DFT results

InAl7N2P6 [Pmm2], +1.2% uniaxial strain along [010] / PET-OMAD-S (machine-learned potential) / cell volume per atom: 18.1 A^3/atom
ordered Zn₀.₅Mg₀.₅Se [Pmc2₁, No. 26] / GGA-PBEsol / cell volume per atom: 24.3 A^3/atom
Ca₂ZnO₃ [P3̄m1, No. 164] / r²SCAN / cell volume per atom: 12.4 A^3/atom
orthorhombic Cu₂GeSe₃ / AM05 / cell volume per atom: 22.1 A^3/atom; vs observed: Cu2GeSe3 (Cc): volume = 21.48 Å³/atom (293 K, diffraction)
C₁₀H₆F₆N₂O₂ [P1̄, No. 2], at a pressure of 6 GPa / rVV10 (remark: doubtful: the cell isn't fully relaxed) / cell volume per atom: 8.2 A^3/atom; vs observed: C10H6F6N2O2 (P-1) at ambient pressure: volume = 10.64 Å³/atom (294 K, diffraction)
tetragonal GeO₂, ε_[100] = +1%, uniaxial / r²SCAN / cell volume per atom: 9.4 A^3/atom; vs observed: unstrained GeO2 (P42/mnm): volume = 9.20 Å³/atom (diffraction)
Ge4SeS3 [Pm], Pm order with 33% unlike pairs / rev-vdW-DF2 / cell volume per atom: 24.1 A^3/atom
C₁₄H₁₀N₂ [P2₁/c, No. 14] / PBEsol+D3 / cell volume per atom: 8.6 A^3/atom; vs observed: volume = 9.51 Å³/atom (296 K, diffraction)
ordered MgIn₀.₇₅Ga₀.₂₅ [P4/mmm, No. 123] / r²SCAN / cell volume per atom: 21.6 A^3/atom
Mn₄CoIr₇Al₄ [P4̄3m, No. 215] / SevenNet-0 (machine-learned potential) / cell volume per atom: 13.8 A^3/atom
La₃LuSc₂O₉ [P3m1, No. 156], (0001) in-plane biaxial strain of -1% / HSE / cell volume per atom: 13.9 A^3/atom
Pt₅Cu₇ [Cm, No. 8], (001) in-plane biaxial strain of -3% / CHGNet 0.3.0 (machine-learned potential) / cell volume per atom: 13.4 A^3/atom
C₃H₆N₈ [P1̄, No. 2], at a pressure of 2 GPa / r2SCAN+rVV10 / cell volume per atom: 7.7 A^3/atom; vs observed: C3H6N8 (P-1) at ambient pressure: volume = 8.57 Å³/atom (150 K, diffraction)
MoV₃O₈ [P2/m, No. 10] / PET-OMat-S (machine-learned potential) (remark: doubtful: it relaxed to a cell whose proportions differ from the given one's by over 8%) / cell volume per atom: 10.7 A^3/atom
ZnS [P6₃mc, No. 186], at a pressure of 10 GPa / HSE / cell volume per atom: 17.9 A^3/atom; vs observed: ZnS (16-layer polytype, P63mc) at ambient pressure: volume = 19.78 Å³/atom (diffraction)
Ga8P7Sb [I-42m] / GFN1-xTB (tight binding) / cell volume per atom: 23.2 A^3/atom